First-principles data

LDA gives SiGe (Cc, monoclinic) a volume of 20.6 Å³ per atom.
CHGNet 0.3.0 (machine-learned potential) predicts that VRuO4 (Cmmm, orthorhombic) (+1.2% uniaxial deformation along [001]) (remark: doubtful: it relaxed to a cell whose proportions differ from the given one's by over 8%) has a volume of 10.7 Å³ per atom.
PBEsol gives wurtzite AlP (P63mc, hexagonal) (pressurized to 1 GPa) a volume of 20.2 Å³ per atom.
PBE predicts that hexagonal close-packed Ni has a volume of 10.9 Å³ per atom. When Ni (Fm-3m) is measured, the volume is 10.94 Å³/atom (293 K, diffraction).
PBEsol predicts that HfTa2MoC4 (R3m, rhombohedral) has a volume of 11.0 Å³ per atom.
MACE-MPA-0+D3(BJ) (machine-learned potential) gives 3C-SiC (-3% equibiaxial strain in (001)) a volume of 10.0 Å³ per atom. Experimentally, unstrained SiC (F-43m) has a volume of 10.35 Å³/atom (diffraction).
PBEsol predicts that In4Ga3AlN8 (P-4) (+3% biaxial strain in the (001) plane) has a volume of 13.4 Å³ per atom.
PBEsol gives HfWO5 (Amm2) a volume of 14.0 Å³ per atom.